DFT results

crystal  space group  system  theory  remark  result  observed
anatase TiO2  I41/amd  +1.5% uniaxial strain along [100]  hybrid DFT (HSE06)  -  computed smallest direct gap 3.939 eV  unstrained TiO2 (anatase, I41/amd): smallest direct gap 3.5 eV
LaYTa2O8  P2  -  hybrid DFT (HSE06)  -  computed smallest direct gap 5.827 eV  -
orthorhombic KLaSn2O6  Imm2  on the lattice of KLaTi2O6  evGW0@r2SCAN  -  computed smallest direct gap 5.732 eV  -
tetragonal BaMgAsF  P4/nmm  -  DFT (r2SCAN)  -  computed smallest direct gap 1.957 eV  -
hexagonal InGaO3  P63/mmc  -  hybrid DFT (HSE06)  -  computed smallest direct gap 3.531 eV  InGaO3 (β-Ga2O3 type, C2/m): band gap 3.3 eV (approximate)
orthorhombic ordered Ga0.75Al0.25P0.25As0.75  Pmm2  +1.5% uniaxial strain along [010]  DFT (PBEsol)  -  computed smallest direct gap 0.836 eV  -
monoclinic Cs3La3S3Te2Se  Cm  -  DFT (r2SCAN)  -  computed smallest direct gap 2.450 eV  -
orthorhombic SiTe2  Ibam  -1.5% biaxial strain in the (001) plane  HSE06+D3(BJ)  doubtful: the gap is so narrow that the bands may be crossed or inverted  computed smallest direct gap 0.620 eV  -
Be2Si2P3Sb  C2  on the lattice of Be2Si2P3As  HSEsol  -  computed smallest direct gap 1.228 eV  -
rhombohedral ordered Mg0.5Zn0.5S0.5Se0.5  R3m  -1.5% biaxial strain in the (10-10) plane  optB88-vdW  -  computed smallest direct gap 1.569 eV  -
CuInSSe  I212121  -0.75% uniaxial strain along [001]  hybrid DFT (HSE06)  -  computed smallest direct gap 1.055 eV; energy relative to the unstrained cell 0.175 meV/atom; uniaxial stress, positive in tension -0.330 GPa  unstrained CuInSSe (alloy, I-42d): band gap 1.2 eV
triclinic Lu5ScWO12  P1  on the lattice of YLu5WO12  HSE12+SOC  -  computed smallest direct gap 4.937 eV  -
Ba3SrNb2O9  P-3m1  +2% uniaxial strain along [11-20]  hybrid DFT (HSE06)  -  computed smallest direct gap 4.428 eV  -
rhombohedral Ca2PtSe  R-3m  -  hybrid DFT (HSE06)  -  computed smallest direct gap 1.496 eV  -
tetragonal NaScW2O8  I-4  -  r2SCAN0  -  computed smallest direct gap 6.106 eV  -
orthorhombic ordered Hg0.5Zn0.5S0.5Te0.5  I212121  +0.75% uniaxial strain along [001]  DD-r2SCANH  -  computed smallest direct gap 1.237 eV  -
orthorhombic N  Cmcm  -1.5% uniaxial strain along [010]  HSE06+D3  -  computed smallest direct gap 9.531 eV; energy relative to the unstrained cell 0.459 meV/atom; uniaxial stress, positive in tension -0.112 GPa  N2 (Pa-3): optical gap 8.5 eV (film, 6 K, VUV absorption)
monoclinic LaS2  C2/m  -  HSE12  -  computed smallest direct gap 3.716 eV  -
HfZr2GeO8  C2/m  -  DFT (PBEsol)  -  computed smallest direct gap 2.188 eV  -
F  C2/m  at 3 GPa  DFT (LDA)  -  computed smallest direct gap 2.055 eV  -
orthorhombic Ba4P2O  Cmce  -  B1WC  -  computed smallest direct gap 1.700 eV  -
HgZnSe2  R3m  -  hybrid DFT (HSE06)  -  computed smallest direct gap 0.590 eV  -
rhombohedral RbNa2YCl6  R3  -  SOGGA11-X  -  computed smallest direct gap 8.418 eV  -
rhombohedral SrCdAsI  R-3m  -  CAM-B3LYP  doubtful: the k-mesh, or the interpolation on it, may be too coarse  computed smallest direct gap 4.434 eV  -
rhombohedral Au6As2O6SeS  R3  on the lattice of Ag6As2O6SeS  DFT (PBEsol)  -  computed smallest direct gap 1.089 eV  -
hexagonal SnCdSe2  P63mc  -  hybrid DFT (HSE06)  -  computed smallest direct gap 1.709 eV  -
trigonal PbMg3SeTe3  P3m1  on the lattice of HgMg3SeTe3  DSH  -  computed smallest direct gap 2.509 eV  -
Al3PAs2  Imm2  at 8 GPa  DFT (LDA)  -  computed smallest direct gap 1.289 eV  -
orthorhombic AlBN2  Pmc21  -1.2% biaxial strain in the (100) plane  hybrid DFT (HSE06)  -  computed smallest direct gap 6.088 eV  -
tetragonal ordered CdS0.6Te0.4  I-4m2  -2.25% uniaxial strain along [001], other dimensions held  DFT (r2SCAN)  -  computed smallest direct gap 1.035 eV  -
tetragonal LiKSTe4  I-4  -  hybrid DFT (HSE06)  -  computed smallest direct gap 0.761 eV  -
Li2ScGaSe4  I-4  -  DFT (PBEsol)  -  computed smallest direct gap 2.323 eV  -